Simulation summary

Within BEEF-vdW, Ag3Co4Ru (P1) is found to have a near-Fermi-level density of states (DOS, window half-width ≈ 0.4 eV) of 1.007 states/eV per atom, a spin polarisation near the Fermi level of -53.05 % and a highest spin moment of any atom of 1.718 Bohr magnetons.
In the lab, AgInO2 (R-3m) shows an optical gap of 2.1 eV (from a Tauc plot, at an unstated temperature, by diffuse reflectance, on a powder). The point defect Ru_Ag in delafossite silver indium oxide (1 out of 7) was studied in hybrid DFT (HSE06), where its calculated width of the largest electronic gap close to EF equals 0.256 eV, its calculated gap between the highest occupied and lowest unoccupied levels equals 0.256 eV and its net μ_spin per cell equals 3 Bohr magnetons.
the InCuAgHf(110) surface (F-43m) (t_film = 6.9 Å) was studied in optB88-vdW, where its near-Fermi-level density of states (DOS, window half-width ≈ 0.2 eV) equals 0.721 states/eV per atom.
The point defect Mg_Zn in ZnNiIrBa (R3m) (1 out of 8) was studied in DFT (LDA), where its near-Fermi-level density of states (DOS, window half-width ≈ 0.4 eV) equals 0.750 states/eV per atom.
A (001)-cut slab of Al2Cu3Au2 (slab thickness of about 13 Å, indexed in the ordered cell, Al atoms nearest the surface replaced with Si) was studied in HISS, where its near-Fermi-level density of states (DOS, window half-width ≈ 0.2 eV) equals 0.324 states/eV per atom.
Within PET-OMat-S (machine-learned potential), the point defect Ag_Ru in Co3RuLa2 (P63/mmc) (1 out of 6) is found to have a substitution energy of 0.19 eV.
Pd12AuBi3 (P4/mmm) was studied in DFT (r2SCAN), where its length of lattice vector a equals 4.064 Å and its lattice constant c equals 16.27 Å.
A 2D slab of AlAsSiS (P3m1) (2-layer slab) was studied in HSE06+D3 (remark: doubtful), where its IP equals 6.24 eV.